| compound | space group | theory | result | experiment |
|---|---|---|---|---|
| Heusler HfCu2Al | Fm-3m, cubic | GGA-PBEsol | ρ 9.572 g cm⁻³; ⟨d_NN⟩ 2.656 Å; unit cell dimension a 6.134 Å; avg. NN distance at the Cu site (8 neighbors) 2.656 Å | a = 6.172 Å (L2_1 (Heusler)) |
| WC-type NbN | - | r²SCAN | ρ 8.173 g cm⁻³; ⟨d_NN⟩ 2.231 Å; unit cell dimension a 2.953 Å; lattice constant c 2.876 Å; average bond length from Nb to its 6 closest atoms 2.231 Å | a = 2.94, c = 2.79 Å (diffraction); NbN (cubic, Fm-3m): density = 8.36 g/cm³ (theoretical density) |
| TiWGe | R3m, rhombohedral | r²SCAN | ρ 10.54 g cm⁻³; ⟨d_NN⟩ 2.755 Å; unit cell dimension a 2.845 Å; lattice constant c 20.52 Å; avg. NN distance at the Ge site (6 neighbors) 2.756 Å | - |
| ordered LiBr0.5Cl0.5 | P4/mmm, tetragonal | GGA-PBEsol | ρ 2.967 g cm⁻³; ⟨d_NN⟩ 2.620 Å; average bond length from Cl to its 6 closest atoms 2.625 Å; average bond length from Br to its 6 closest atoms 2.625 Å | - |